Computed values

formula & space group & case & theory & remark & result & lab value \\
\hline
indium nitride & - & - & hybrid DFT (HSE06) & - & theoretical VBM–CBM gap 0.66 eV & band gap = 0.7 eV (approximate) \\
AuCuO2 & R-3m & - & DFT (PBEsol) & - & density of states N(E) averaged over approximately E_F ± 0.2 eV 0.464 states/eV per atom; average Fermi velocity 3.416 10⁵ m/s & - \\
α-tin & Fd-3m & - & PBEsol0 & - & theoretical minimum direct energy gap 0.497 eV & band gap = 0.0 eV (α, 0 K) \\
TaWRu3Co3 & P4mm & -0.75% biaxial strain in the (001) plane & DFT (r2SCAN) & - & atomic volume 12.9 Å³ per atom & - \\
Ba2CaS6W & I4/m & -2% (001) biaxial strain & GLLB-SC & - & theoretical minimum direct energy gap 0.942 eV & - \\
Se4Te2Ti3 & P-3m1 & - & PBE+D3(BJ) & - & density 6.002 g/cm^3; average distance from each atom to its closest neighbor 2.612 Å; unit cell dimension a 3.542 Å; length of lattice vector c 18.19 Å; ⟨d⟩ from the Se site to its 3 NNs 2.553 Å & - \\
wurtzite aluminum phosphide & P6_3mc & 8 GPa & GFN1-xTB (tight binding) & - & atomic volume 19.6 Å³ per atom & - \\
Si8C7Ge & Pm & +1.5% uniaxial strain along [010] & DFT (PBEsol) & - & maximum first-shell Ge–neighbour separation r_max 2.241 Å; mean transverse normal strain -0.273 % & - \\
ordered In0.5Ga0.5P0.5As0.5 & Pm & +3% (100) biaxial strain & DFT (PBEsol) & - & maximum first-shell In–neighbour separation r_max 2.661 Å; strain component in the direction normal to (100) -1.573 % & - \\
Bi2Se4Sn & I-4m2 & - & DFT (PBEsol) & - & atomic volume 28.5 Å³ per atom & - \\
ordered Ta0.5Nb0.5Ru3 & P4/mmm & - & DFT (r2SCAN) & - & unit cell dimension a 3.876 Å; length of lattice vector c 7.752 Å; density 12.55 g/cm^3; average distance from each atom to its closest neighbor 2.740 Å; minimum distance from Nb to its nearest neighbors 2.741 Å; maximum first-shell Nb–neighbour separation r_max 2.742 Å & - \\
Ga8Se5S3 & P3m1 & -4.5% biaxial strain in the (0001) plane & MACE-MPA-0+D3(BJ) (machine-learned potential) & - & atomic volume 22.1 Å³ per atom & - \\
HfO4Sn & P-4m2 & - & BLYP & - & effective mass of electrons 0.30 m0 & - \\
wurtzite cadmium selenide & - & -1.6% (0001) biaxial strain & PW91 & - & strain energy per atom 3.342 meV per atom; average in-plane stress (σ_xx + σ_yy)/2 (tensile > 0) -1.204 GPa & - \\
AlAsS2Se2 & P-4 & uniaxial strain ε = +2% along [110] & PBE+D3(BJ) & - & atomic volume 26.0 Å³ per atom & - \\
ordered K0.5Li0.5BiO3 & R3 & same cell size and shape as KLiNb2O6 & DFT (PBEsol) & - & theoretical VBM–CBM gap 0.47 eV & - \\
Ga3As2Sb & F222 & I-4m2 order & DFT (PBEsol) & - & atomic volume 24.6 Å³ per atom & - \\
copper(II) chloride & - & two-dimensional structure & DFT (r2SCAN) & doubtful & work function Φ 6.72 eV & - \\
ordered Na0.8Li0.2F & I4/mmm & +2% (001) biaxial strain & DFT (r2SCAN) & - & atomic volume 11.8 Å³ per atom & - \\
karelianite (vanadium sesquioxide) & - & - & RPBE & doubtful & density of states N(E) averaged over approximately E_F ± 0.2 eV 0.261 states/eV per atom; spin polarisation near the Fermi level 34.37 % & - \\
CrO3 & Ama2 & - & DFT (LDA) & - & theoretical VBM–CBM gap 1.82 eV & band gap = 2.0 eV \\
B2 ruthenium monosilicide & - & - & DFT (PBE) & without LO-TO splitting & highest-frequency Γ mode without LO–TO splitting 219 cm-1 & - \\
Sn2OF2 & C2/m & -1.5% uniaxial strain along [001] & rev-vdW-DF2 & - & unit cell dimension a 9.294 Å; unit-cell edge length b 7.928 Å; length of lattice vector c 5.102 Å; density 5.198 g/cm^3; average distance from each atom to its closest neighbor 2.134 Å; minimum distance from O to its nearest neighbors 2.077 Å & Sn2OF2 (C2/m): a = 9.296, b = 8.076, c = 5.074 Å (diffraction structure determination, on the paper's own axes); unstrained Sn2OF2 (C2/m): density = 5.11 g/cm³ (single crystal, measured density) \\
GeN4Si2 & Cc & uniaxial strain ε = +1% along [010] & DFT (PBE) & - & maximum first-shell Si–neighbour separation r_max 1.789 Å; mean transverse normal strain -0.246 % & - \\
Co2PBi & P-6m2 & - & DFT (PBEsol) & - & density 9.969 g/cm^3; average distance from each atom to its closest neighbor 2.366 Å; unit cell dimension a 3.256 Å & - \\
Sr2TiSnO6 & P4/mmm & at 8 GPa & HSE06+D3(BJ)-ATM & - & theoretical VBM–CBM gap 3.57 eV & - \\
AlAs2Ga2Sb & I-4m2 & - & PBE+D4 & - & theoretical minimum direct energy gap 0.317 eV & - \\
AuLa & Cmcm & +0.5% (001) biaxial strain & DFT (r2SCAN) & - & lowest zone-center optical phonon frequency (negative if imaginary) 59.34 cm-1 & - \\
PtS4Zr & C2/m & -1.5% (100) biaxial strain & optB88-vdW & - & atomic volume 20.6 Å³ per atom & - \\
AgNiAlF6 & P321 & - & PBE+U & - & atomic volume 12.5 Å³ per atom & - \\
Mo3ReS7Se & P3m1 & +1% (0001) biaxial strain & PBE+D3(BJ) & - & strain component in the direction normal to (0001) -0.392 % & - \\
Bi2FeLaO6 & R3 & - & r2SCAN+rVV10 & - & magnetization M 0.50 Bohr magnetons per atom & - \\